According to DFT-HSE06, V2CSn MAX phase (P63/mmc) has a computed energy gap of 0.00 eV.
According to SG4, As<sub>2</sub>PSc<sub>6</sub>Se<sub>3</sub> (#12) has a density of states within about 0.4 eV of the Fermi energy of 0.388 states/eV per atom and a formation energy referenced to the P4/mmm phases of Sc<sub>2</sub>AsSe and Sc<sub>2</sub>PSe of -1.458 meV/atom.
At the PBEsol+D3(BJ) level, Cd2SiO4 (I-42d) (on the lattice of Zn2SiO4) shows a computed energy gap of 1.73 eV.
At the SCAN level, TlTaF6 (Fm-3m) (remark: doubtful: it includes the strain energy of another functional's geometry) shows a formation energy of -3.10 eV/atom.
At the DFT-PBEsol level, HfP<sub>3</sub>Y<sub>2</sub> (#164) shows a mean atomic volume of 20.2 Å³ per atom.
At the DFT-r2SCAN level, BeO (#136) (+1.5% uniaxial strain parallel to [100]) shows a static k value of 6.8. As measured, unstrained BeO (P63mc) has a static permittivity of 7.35 (293 K, dielectric measurement at 2 MHz).
According to vdW-DF3-opt2, Al<sub>2</sub>CaS<sub>4</sub> (#166) ([1-100]–[0001] shear strain: +1.5%) (remark: without LO-TO splitting) has a highest-frequency Γ mode without LO–TO splitting of 575 cm^-1.
According to sX-LDA, ordered ZnS<sub>0.2</sub>Se<sub>0.8</sub> (#160) has a computed energy gap of 2.30 eV. In experiments on ZnS0.2Se0.8 (P63mc), the band gap is 2.84 eV (nanostructure, UV-vis absorption edge).
At the PBEsol+DMFT level, ordered Ta<sub>0.5</sub>Nb<sub>0.5</sub>N (#25) shows a largest paramagnetic-state d-shell local moment at long times of 0.052 μ_B, a max. instantaneous d moment of 1.569 μ_B and a quasiparticle mass enhancement of 1.040.
According to r²SCAN+D3(BJ)-ATM, Mg2Zn2CdO5 (Cm) (remark: doubtful: it includes the strain energy of another functional's geometry) has a formation energy of -2.03 eV/atom.
According to MACE-MPA-0 (machine-learned potential), CuLu<sub>2</sub>O<sub>4</sub> (#64) (remark: without LO-TO splitting) has a highest-frequency Γ mode without LO–TO splitting of 653 cm^-1.
According to PBEsol+D3(BJ), SC16 AsGa (+2.25% biaxial strain parallel to (111)) has a mean atomic volume of 21.0 Å³ per atom. Experimentally, unstrained AsGa (F-43m) has a volume of 22.59 Å³/atom (diffraction).
At the DFT-r2SCAN level, BiF<sub>4</sub>Tl (#166) shows a CBM effective mass of 0.56 m₀.
According to PET-OMAD-S (machine-learned potential), As<sub>3</sub>Mg<sub>2</sub>PPbSi (#1) has a formation energy of -0.19 eV/atom.
At the DFT-r2SCAN level, TiPdTe4 (P-3m1) (on the lattice of PtPdTe4) shows a spin polarisation in the vicinity of the Fermi level of 65.80 %, a maximum atom-resolved spin moment of 0.482 μ_B, an orientationally averaged ρλ figure of merit of 29.29 10⁻¹⁶ Ω m², a ρλ figure of merit for basal-plane transport of 23.81 10⁻¹⁶ Ω m² and a (ρλ)_c of 54.23 10⁻¹⁶ Ω m².
According to PET-OMat-S (machine-learned potential), CdHgZn2Te3Se (Cm) has a Hill shear modulus of 17.00 GPa, an aggregate Young's modulus Y (VRH) of 44.65 GPa, a highest Γ-point phonon frequency of the simulation cell of 181.3 cm^-1, a formation energy referenced to the Cm phases of CdHgZn<sub>2</sub>Te<sub>4</sub> and CdHgZn<sub>2</sub>Se<sub>4</sub> of 6.215 meV/atom, a ν<sub>VRH</sub> of 0.313 and a longitudinal acoustic velocity (polycrystalline average) of 3.234 km s⁻¹.
According to WC, CrGa (Cmcm) has a density of states within about 0.2 eV of the Fermi energy of 0.937 states/eV per atom, an avg. Fermi velocity v<sub>F</sub> of 2.196 10⁵ m/s, a spin polarisation in the vicinity of the Fermi level of 41.50 % and a maximum atom-resolved spin moment of 0.757 μ_B.
According to DFT-HSE06, CLaN<sub>2</sub>O<sub>2</sub>Sc (#156) has a computed direct band gap of 4.785 eV.
According to DFT-r2SCAN, AuRhCu2 (P4/mmm) (remark: doubtful) has an intraband plasma frequency ω<sub>p</sub> (isotropic average) of 5.093 eV and an in-plane Drude plasma frequency of 4.964 eV.
According to DFT (LDA), Cu<sub>2</sub>GeHgSe<sub>2</sub>Te<sub>2</sub> (#42) (+1.6% biaxial strain parallel to (010)) has a mean atomic volume of 25.4 Å³ per atom.
According to DFT-HSE06, CoN<sub>2</sub>Si (#194) (lattice fixed to that of CoCN<sub>2</sub>) has a computed energy gap of 0.00 eV.
At the GLLB-SC level, orthorhombic tridymite (O<sub>2</sub>Si) (#20) shows a computed energy gap of 10.09 eV. In the lab, O2Si (phase not stated) shows a band gap of 9.0 eV (300 K).
According to DFT (LDA), Mg<sub>2</sub>Y (#191) has a density of states within about 0.2 eV of the Fermi energy of 0.751 states/eV per atom and an avg. Fermi velocity v<sub>F</sub> of 4.335 10⁵ m/s.
At the DFT-PBEsol level, B<sub>3</sub>KS<sub>5</sub> (#1) (+1.2% uniaxial strain parallel to [010]) (remark: without LO-TO splitting) shows a highest-frequency Γ mode without LO–TO splitting of 957 cm^-1.
At the DFT-PBEsol level, CoPdSi<sub>4</sub> (#166) shows a ρλ figure of merit for basal-plane transport of 15.97 10⁻¹⁶ Ω m², a (ρλ)_c of 22.29 10⁻¹⁶ Ω m², a ν<sub>VRH</sub> of 0.360, a longitudinal acoustic velocity (polycrystalline average) of 6.522 km s⁻¹, a shear sound speed (polycrystalline) of 3.051 km s⁻¹ and a Debye temperature derived from elastic moduli of 424.4 K.
At the DFT (LDA) level, B2 PdAl (Pm-3m) (+1.12% shear strain between [110] and [001]) shows a density of states within about 0.2 eV of the Fermi energy of 0.316 states/eV per atom and an avg. Fermi velocity v<sub>F</sub> of 10.47 10⁵ m/s.
According to PET-MAD-S 1.6 (machine-learned potential), RhSn<sub>2</sub> (#225) (-1% biaxial strain parallel to (001)) has a lowest optical-branch frequency at the BZ center (negative for an imaginary mode) of 140.6 cm^-1.
According to SG4, L12 Pd<sub>3</sub>Sn (+0.75% biaxial strain parallel to (111)) has a mean atomic volume of 15.8 Å³ per atom. Experimentally, unstrained Pd3Sn (Pm-3m) has a volume of 15.61 Å³/atom (diffraction).
According to DFT-r2SCAN, ScGaZnO4 (R3m) (+1.5% biaxial strain in the (0001) plane) has a static k value of 15.4.
At the DFT-PBEsol level, AgAs<sub>2</sub>Ba<sub>2</sub>Cu (#187) shows a mean atomic volume of 25.6 Å³ per atom.
According to DFT-r2SCAN, AsNb<sub>3</sub>P<sub>2</sub> (#187) has a density of states within about 0.2 eV of the Fermi energy of 0.225 states/eV per atom, an intraband plasma frequency ω<sub>p</sub> (isotropic average) of 2.113 eV, an in-plane Drude plasma frequency of 1.898 eV, a Drude plasma energy ħω_p along the c axis of 2.490 eV, an orientationally averaged ρλ figure of merit of 46.44 10⁻¹⁶ Ω m² and a ρλ figure of merit for basal-plane transport of 56.60 10⁻¹⁶ Ω m².
According to DFT-PBEsol, GaSnSb (P-3m1) (+3% uniaxial strain along [1-100], other dimensions held) has a lowest optical-branch frequency at the BZ center (negative for an imaginary mode) of 29.90 cm^-1.